First-principles data

| formula | space group | system | method | remark | result | measured |
|---|---|---|---|---|---|---|
| NbWS2Te2 | - | sheet | r2SCAN | doubtful | work function φ 5.71 eV | - |
| rhombohedral gallium(II) telluride (GaTe) | R3m | - | PBE+D3(BJ) | - | average volume per atom 29.8 Å³ per atom | GaTe (C2/m): volume 29.94 Å³/atom (diffraction) |
| Bi2SeTe2 | - | ultrathin sheet, -1% in-plane uniaxial strain perpendicular to the shortest lattice vector | r2SCAN | doubtful: the k-points may have missed a band edge, or a crossing of bands | ionization potential (IP) 6.15 eV | - |
| rhombohedral Mg2ZrSnS6 | R3 | - | r2SCAN | doubtful: it includes the strain energy of another functional's geometry | formation enthalpy -1.31 eV atom⁻¹ | - |
| orthorhombic MoCo2B4 | Immm | - | LDA | - | density of electronic states g(E) within roughly 0.2 eV on either side of the Fermi level 0.275 states/eV per atom | - |
| tetragonal barium aluminum tantalate (Ba2AlTaO6) | P4/mmm | -1% biaxial strain parallel to (100) | PBEsol | - | calculated direct band gap 1.248 eV | - |
| Al2PAs | R3m | - | LDA | - | electron band mass 0.32 m0 | - |
| tetragonal VTiCoSi2 | I-4m2 | in the ZrTiCoSi2 lattice | PBE | - | average nearest-neighbour interatomic distance 2.471 Å; mean V-site bond distance (CN = 16) 3.099 Å | - |